DFT results

At the RPBE level, LuNiSi3 (Cmmm) shows an atomic volume of 16.2 A^3/atom. According to rev-vdW-DF2, rock-salt sodium hydride has a lattice parameter a of 4.811 Å. In experiments on NaH (Fm-3m), a = 4.89 Å (rock salt). At the an optimally tuned hybrid with spin-orbit coupling level, InGaO3 II (structure relaxed at the r²SCAN level) shows a computed band gap Eg of 3.99 eV. As measured, InGaO3 (β-Ga2O3 type, C2/m) has a band gap of 3.3 eV (approximate). At the r²SCAN0 level, zinc-blende GaP (F-43m) shows a low-frequency dielectric constant of 10.4. As measured, it has a static permittivity of 11.1 (zincblende, 300 K). At the revPBE level, zircon-type holmium(III) phosphate (remark: the highest polar mode's) shows a zone-center TO phonon frequency of 998 cm^-1. According to HSEsol, MgTe2O5 (Pbcn) (remark: of the electrons alone, at long wavelengths) has a real part of the refractive index of 2.00 and a double refraction of 0.126. At the rev-vdW-DF2 level, GdPt (Pnma) shows an enthalpy of formation of -1.25 eV/atom. Experimentally, GdPt (Pnma) has a formation enthalpy of -218.6 kJ/mol, or -1.133 eV/atom (powder, direct synthesis calorimetry). At the r2SCAN level, Tl2CeP2S7 (P2_1/c) shows a total magnetic moment per atom of 0.08 μB/atom. According to QSGW, ferroelectric strontium bismuth niobium oxide (structure relaxed at the r²SCAN level) has a computed minimum vertical gap between the valence and conduction bands of 4.82 eV. Experiment gives it a band gap of 3.43 eV (powder, UV-visible absorption edge). According to SCAN, hexagonal trisodium antimonide (P6_3/mmc) has an atomic volume of 28.8 A^3/atom. When it is measured, the volume is 29.48 Å³/atom (diffraction). At the revPBE level, paraelectric antimony sulphoiodide (remark: it relaxed far from the starting structure; of the electrons alone, at long wavelengths) shows a real part of the refractive index of 2.10 and a double refraction of 1.23. In the lab, SbSI (phase not stated) shows a refractive index of 3.63 (single crystal, at 633 nm, middle principal value). According to HSE06+D3, RbCuZrS3 (Cmcm) has a computed band gap Eg of 1.47 eV. Experiment gives it a band gap of 1.44 eV (diffuse reflectance). According to optB88-vdW, erbium trichloride (C2/m) has a lattice parameter a of 6.763 Å, a lattice constant b of 11.673 Å, a c-axis length of 6.325 Å and a β angle of 110.90 degrees. According to SCAN, Cs2CdGe3Se8 (P2_12_12_1) has an enthalpy of formation of -0.72 eV/atom. According to PBE, orthorhombic disilver chromate has an enthalpy of formation of -1.08 eV/atom. Experimentally, it has a formation enthalpy of -712 kJ/mol (298 K). At the optB86b-vdW level, Heusler Co2TiAl shows a total magnetic moment per atom of 0.25 μB/atom. In experiments on Co2TiAl (Fm-3m), the saturation moment per atom is 0.175 μB (L2_1). At the r2SCAN level, Hg3AsS4Cl (P6_3mc) shows a computed minimum vertical gap between the valence and conduction bands of 2.13 eV. At the revPBE+D3 level, barium manganese tetrafluoride (Cmc2_1) shows a spin moment per Mn atom of 4.13 μ_B. In experiments on BaMnF4 (Cmc21), the ordered moment is 4.8 μB (for Mn, neutron diffraction). At the vdW-DF3-opt2 level, AlB2-type magnesium diboride shows an enthalpy of formation of -0.15 eV/atom. Experiment gives it a formation enthalpy of -55.66 kJ/mol (calorimetry). At the vdW-DF3-opt2 level, Sr2ZnSn2OS6 (P-42_1m) shows a lattice parameter a of 9.656 Å and a c-axis length of 6.313 Å. In the lab, it shows a = 9.664, c = 6.33 Å (tetragonal). At the OFR2 level, zinc-blende aluminium arsenide (F-43m) shows a shear modulus (isotropic average) of 42.2 GPa, an aggregate Young's modulus of 107 GPa, an effective isotropic Poisson ratio of 0.264, a C11 of 114 GPa, a C12 of 56.2 GPa and a C13 of 56.2 GPa. Experiment gives it a shear modulus of 42.4 GPa, a Young's modulus of 116 GPa, a Poisson's ratio of 0.27, a C11 of 119.3 GPa (zinc blende, 300 K) and a C12 of 57.2 GPa (zinc blende, 300 K). At the SCAN level, tantalum(V) chloride (C2/m) shows an enthalpy of formation of -1.57 eV/atom. Experiment gives it a formation enthalpy of -858 kJ/mol (monoclinic). At the r2SCAN level, RuO2 (Pa-3) shows a lattice parameter a of 4.848 Å. In experiments on it, a = 4.859 Å (time-of-flight neutron powder diffraction). At the r²SCAN-L level, C15 ZrMo2 (Fd-3m) shows a lattice parameter a of 7.607 Å. Measurements on it find a = 7.6 Å (C15).